First-principles data

crystal; symmetry; system; experiment; method; remark; result
gadolinium(III) oxide (Gd₂O₃); R-3m, rhombohedral; -; Gd2O3 (Ia-3): volume = 15.80 Å³/atom (293 K, diffraction); r2SCAN; -; volume 14 Å³ per atom
chalcopyrite MgSiP2; I-42d; -; band gap = 2.03 eV (chalcopyrite, 298 K, pseudodirect, E perpendicular to c, photoconductivity); GW (G₀W₀@r2SCAN); -; computed band gap 2.3 eV
ordered Ge₀.₂₅Si₀.₇₅C; P-43m, cubic; -; -; r2SCAN+rVV10; -; bulk modulus 220 GPa
CaBe₂As₂; P-3m1, trigonal; pair: As Be; -; PET-MAD, in a cluster expansion on structures that the potential relaxed and DFT didn't; or higher; "disordering temperature by a learned potential's cluster expansion 4000 K; temperature of full disorder by a learned potential's cluster expansion 4000 K"
Mg₈TiHg₇; P4mm, tetragonal; -; -; r2SCAN; -; bulk modulus 57 GPa
Na7TlCl8; Fm-3m; -; -; r2SCAN+rVV10; -; volume 23 Å³ per atom
Li₁₀Ba₂Cu₁₉; P-6m2, hexagonal; -; -; r2SCAN; -; "density 4.87 g/cm³; energy above competing phases 28 meV/atom; cohesive energy 3.04 eV/atom; states at Fermi level 0.38 per eV per atom"
Fe₂Si₄O₁₁; P-1, triclinic; -; -; r2SCAN+U+rVV10; -; "largest atomic moment 3.66 μB; magnetisation 0.00 T; lead of parallel spins over the best other order -207 meV per magnetic atom"